orthorhombic Mn2WMgB4 in Pmmm by HISS → mean atomic volume 9.2 Å3/atom
monoclinic C5H5Cl3Ti in P21/m, under 1.5 GPa pressure by r²SCAN+D3(BJ) → mean atomic volume 12.7 Å3/atom; vs experiment: C5H5Cl3Ti (P21/m) at ambient pressure: volume = 14.71 Å³/atom (296 K, diffraction)
Na2Hg2CaBi2 in R-3m by HSE06 → mean atomic volume 30.3 Å3/atom
orthorhombic Hg3BeTeS3 in Amm2 by PBEsol → mean atomic volume 24.4 Å3/atom
tetragonal Al3NiAg2Mo2 in P4mm by EAM (force field) → mean atomic volume 16.4 Å3/atom
CaMo2O5 in Pmmn by PBEsol → mean atomic volume 12.8 Å3/atom
tetragonal PtRu2Ti in P4/mmm by PET-OMat-S (machine-learned potential) → mean atomic volume 14.5 Å3/atom
tetragonal SnAu3Pt4 in I4/mmm by SG4 → mean atomic volume 16.2 Å3/atom
orthorhombic Ga3CuAgNi3 in Pmm2, under 4 GPa pressure by PBEsol → mean atomic volume 12.6 Å3/atom
orthorhombic Sn4Se3Te in Cmmm, ε_biax = -1.2% in the (010) plane by PBEsol → mean atomic volume 26.8 Å3/atom
tetragonal Cu3PTe4 in I-42m by r2SCAN → mean atomic volume 25.6 Å3/atom
tetragonal ZnPt4Fe in P4/mmm, ε_biax = -4.5% in the (001) plane by PBEsol → mean atomic volume 13.6 Å3/atom
tetragonal Au6PdMg in I4/mmm, ε_biax = -0.8% in the (001) plane by PBEsol → mean atomic volume 16.5 Å3/atom
Sr2ZnPBi in Cmc21, at 4 GPa by SOGGA11 → mean atomic volume 28.2 Å3/atom
Co21NiPt2 in Immm, at 6 GPa by SevenNet-0 (machine-learned potential) → mean atomic volume 11.0 Å3/atom
rhombohedral HgGeO3 in R-3c by MACE-MPA-0 (machine-learned potential) → mean atomic volume 11.4 Å3/atom